SrTiO3 (Amm2) by CHGNet 0.3.0 (machine-learned potential) -> V/N 12.4 Å³ per atom [measured: SrTiO3 (Pm-3m): volume 11.91 Å³/atom (diffraction)]
tetragonal LaAu$_{3}$ (P4/mmm, No. 123) by PBE -> V/N 22.9 Å³ per atom
WO3 (P4/nmm), -1% biaxial strain in the (100) plane by MACE-MPA-0 (machine-learned potential) -> V/N 14.3 Å³ per atom [measured: unstrained WO3 (P4/nmm): volume 13.83 Å³/atom (diffraction)]
PdNi3Ge2Si2 (Pm) by PET-MAD-S 1.6 (machine-learned potential) -> V/N 13.4 Å³ per atom
rocksalt ZnTe by revPBE -> V/N 25.2 Å³ per atom [measured: ZnTe (F-43m): volume 28.22 Å³/atom (diffraction)]
monoclinic Na$_{2}$Cs$_{2}$Sb$_{2}$O$_{5}$ (Cm, No. 8) by PBE -> V/N 25.9 Å³ per atom
monoclinic Zn$_{7}$HgSeTe$_{7}$ (Pm, No. 6), +2% [001] uniaxial strain by Stillinger-Weber (force field) -> V/N 28.4 Å³ per atom
orthorhombic PdPtSi$_{2}$ (Pmn2$_{1}$, No. 31) by PET-OMat-S (machine-learned potential) -> V/N 15.2 Å³ per atom